Computed values

According to r2SCAN, the (10-10) surface of NiAs-type CrTe (P63/mmc) (10.5 Å film) has a mean density of states in a window of roughly ±0.2 eV centred on E<sub>F</sub> of 0.329 states/eV per atom, a spin polarization P close to the Fermi level of 89.67 % and a highest spin magnetic moment among all atomic sites of 3.936 Bohr magnetons. At the PBEsol level, ordered Ga<sub>0.8</sub>Al<sub>0.2</sub>As (I-4) shows a heat of formation of -0.3 eV per atom. According to PBEsol, ordered NaTa<sub>0.5</sub>Nb<sub>0.5</sub>O<sub>3</sub> (R3) has a crystallographic density D<sub>x</sub> of 5.811 g/cm3, an average nearest-neighbor distance of 2.014 Å, an a-axis lattice constant of 5.489 Å, a unit-cell parameter c of 13.66 Å and an average distance d<sub>avg</sub> from Na to the 6 nearest atoms of 2.496 Å. According to PET-OMat-S+D3(BJ) (machine-learned potential), a sheet of WMoSe2Te2 (Pm) (1 layer) has a heat of formation of -0.3 eV per atom. At the PET-OMat-S (machine-learned potential) level, the Al<sub>9</sub>Nb<sub>2</sub>Ti (100) surface (C2/m) (slab thickness = 13.6 Å) shows a surface formation energy of 1.6 J m-2. According to PBE, PbSrS<sub>2</sub>O<sub>6</sub> (Pm) has an ε<sub>∞</sub> (isotropic average) of 3.696 and a zero-frequency electronic refractive index (directional average) of 1.923. At the PET-OMat-S (machine-learned potential) level, neutral V<sub>Se</sub> in a sheet of PtSe<sub>2</sub> (Pt-rich limit, 36-atom supercell) shows a ΔE<sub>f</sub> of 1.2 eV. At the PET-OMat-S (machine-learned potential) level, Sc<sub>4</sub>GaInN<sub>6</sub> (Cm) shows an atomic volume of 14 Å^3/atom. According to PBE, ordered Sc<sub>0.5</sub>Ga<sub>0.25</sub>Al<sub>0.25</sub>N (Cm) has a bulk modulus K of 198 GPa. According to r²SCAN+D4, the ZnSb<sub>2</sub> (001) surface (Pa-3) (slab thickness = 6.6 Å) has an E<sub>vac</sub> − E<sub>F</sub> of 4.8 eV. At the LDA level, TaNbCl8 (C2) (remark: doubtful: it includes the strain energy of another functional's geometry) shows a heat of formation of -1.5 eV per atom. At the HSE06@PBE level, a freestanding sheet of orthorhombic GeS (Pnma) (2 ML) shows an EA of 3.2 eV. Experiment gives GeS (Pnma) an electron affinity of 4.11 eV (photoemission ionisation energy minus band gap). According to PET-OMat-S (machine-learned potential), ordered Mg<sub>0.5</sub>Zn<sub>0.5</sub>Te (R3m) has an atomic volume of 32 Å^3/atom. At the r2SCAN level, AlNaGe (P4/nmm) shows a mean density of states in a window of roughly ±0.2 eV centred on E<sub>F</sub> of 0.092 states/eV per atom. At the r2SCAN level, Co<sub>3</sub>Ti<sub>3</sub>SiGe<sub>2</sub> (P-6) shows a mean density of states in a window of roughly ±0.4 eV centred on E<sub>F</sub> of 0.668 states/eV per atom. At the LDA level, P<sub>O</sub> (site 1 of 3) in a sheet of MoO<sub>3</sub> (16.7% P doping) (remark: doubtful) shows an E<sub>vac</sub> − E<sub>F</sub> of 7.5 eV. According to r2SCAN, P<sub>Ge</sub> (next to 3 Ge and 1 Sn) in SnGe<sub>2</sub> (P3m1) (1 out of 16) has a mean density of states in a window of roughly ±0.4 eV centred on E<sub>F</sub> of 0.117 states/eV per atom. At the SevenNet-0 (machine-learned potential) level, MnHgSSe (P3m1) shows an atomic volume of 27 Å^3/atom. At the LDA level, a sheet of Sn2SSe (Amm2) (1 layer) shows a directionally averaged hole effective mass (harmonic mean) of 0.134 mₑ. According to r²SCAN+D3(BJ), Zr<sub>Sc</sub> in ScCl<sub>3</sub> (R-3) (25% Zr doping) has an a-axis lattice constant of 6.323 Å, a unit-cell parameter c of 17.64 Å, an average distance from the impurity site to the 6 nearest atoms of 2.524 Å and a relative change in volume per atom of -0.346 %. According to PBE, sillimanite (Al<sub>2</sub>SiO<sub>5</sub>) has a theoretical widest DOS gap near the Fermi level E<sub>F</sub> of 4.953 eV and a theoretical ε(lowest unoccupied) − ε(highest occupied) of 4.953 eV. In the lab, it shows a band gap of 9.1 eV (single crystal, XPS valence edge plus core-level electron energy loss onset). At the MACE-MPA-0 (machine-learned potential) level, neutral V<sub>O</sub> (next to 2 Nb) in ordered KTa<sub>0.5</sub>Nb<sub>0.5</sub>O<sub>3</sub> (P4/mmm) (relative to the pure elements, supercell of 40 atoms) shows a ΔE<sub>f</sub> of 4.4 eV. According to PBEsol, ordered Ta<sub>1.5</sub>Nb<sub>1.5</sub>P<sub>2</sub>N (P1) has an atomic volume of 14 Å^3/atom. At the PET-OMAD-S (machine-learned potential) level, Tl<sub>3</sub>AsSe<sub>2</sub>S (Cm) shows an atomic volume of 27 Å^3/atom. At the PBE level, neutral V<sub>Sr</sub> in Co<sub>2</sub>Sr<sub>2</sub>O<sub>5</sub> (P4/mmm) (36-atom simulation cell) shows a net spin magnetic moment per cell of 23.2 Bohr magnetons and a highest spin magnetic moment among all atomic sites of 2.240 Bohr magnetons. According to LDA, the (11-20) surface of TaNbC2 (R-3m) (9.4 Å film) has an average nearest-neighbor distance of 2.138 Å, a distance between the top and bottom atomic planes of the slab of 7.806 Å and a shortest interatomic distance of 2.059 Å. At the PBE level, Bi<sub>Ge</sub> in Si<sub>2</sub>CGe (P3m1) (1 out of 9) (remark: doubtful) shows a substitutional energy of 2.6 eV. At the r²SCAN+SOC level, neutral V<sub>Hf</sub> in HfNb<sub>2</sub>TaC<sub>3</sub> (R3m) (relative to the pure elements, supercell of 28 atoms) (remark: doubtful: it includes the strain energy of another functional's geometry) shows a ΔE<sub>f</sub> of 4.0 eV. According to SevenNet-0 (machine-learned potential), the TiGeSi (010) surface (C2/c) (slab thickness = 8.3 Å) has a surface formation energy of 1.1 J m-2. According to r2SCAN, indium gallium aluminum nitride (In4GaAlN6) (Cm) has a crystallographic density D<sub>x</sub> of 6.397 g/cm3, an average nearest-neighbor distance of 1.998 Å, an a-axis lattice constant of 5.908 Å, a b-axis length of 10.25 Å, a unit-cell parameter c of 5.484 Å and a β angle of the conventional unit cell of 90.05 degrees. According to r2SCAN, ordered KCd<sub>0.5</sub>Zn<sub>0.5</sub>Bi (P-6m2) has an atomic volume of 36 Å^3/atom. At the r2SCAN level, the ilmenite-type ZnGeO<sub>3</sub> (11-20) surface (R-3) (slab thickness = 7.5 Å) shows a surface formation energy of 1.3 J m-2.